At the HSE12s+SOC level, cubic CaLiLuIn in F-43m, No. 216 shows a calculated VBM–CBM gap of 0.00 eV. At the MS0 level, cubic CaMgAl2 in Fm-3m, No. 225 (on the lattice of CaMgIn2) shows a calculated VBM–CBM gap of 0.00 eV. At the RS-DDH level, monoclinic Na2CN2 in C2/m, No. 12 shows a calculated VBM–CBM gap of 5.84 eV. According to mBEEF, tetragonal MgLaPdSi2 in I-4m2, No. 119 has a calculated VBM–CBM gap of 0.00 eV. According to HISS, monoclinic Y2Fe2CSi2 in C2/m, No. 12 (at 1.5 GPa) has a calculated VBM–CBM gap of 0.00 eV. When Y2Fe2CSi2 (C2/m) at ambient pressure is measured, the band gap is 0 eV (a metal, no gap). According to r²SCAN, Y2CN2O2 in P63/mmc (+2.25% uniaxial strain along [0001], other dimensions held) has a calculated VBM–CBM gap of 4.39 eV. According to r²SCAN, rhombohedral Ca3Zn3BiSb2H3 in R3, No. 146 has a calculated VBM–CBM gap of 1.22 eV. At the AM05 level, CaLa2Ir in R3m (at 6 GPa) shows a calculated VBM–CBM gap of 0.00 eV.